Calculated properties

Q: What does PBE0@PBE give for wurtzite cadmium(II) telluride [P6₃mc, #186] ((0001) in-plane biaxial strain of -1%)?
A: The theoretical smallest direct gap is 2.198 eV.
In the lab, CdTe (P63mc) shows a band gap of 1.47 eV (film, UV-Vis absorption).

Task: estimate the CHGNet 0.3.0 (machine-learned potential) result for Re₄Y₂SiGeC₂ [Amm2, #38] ((001) in-plane biaxial strain of -0.8%).
Answer: volume per atom 16.0 Å³/atom

Task: estimate the rigid-ion Morse (force field) result for ZnO [F-43m] (-1.5% biaxial strain in the (111) plane).
Answer: strain energy 4.297 meV/atom and average in-plane stress (tensile positive) -3.989 GPa

Task: estimate the PET-OMat-S (machine-learned potential) result for Ru₃OsAs₈ [C2/m, #12].
Answer: wavenumber of the lowest-lying optical phonon at the Brillouin zone centre (negative if imaginary) 91.23 cm^-1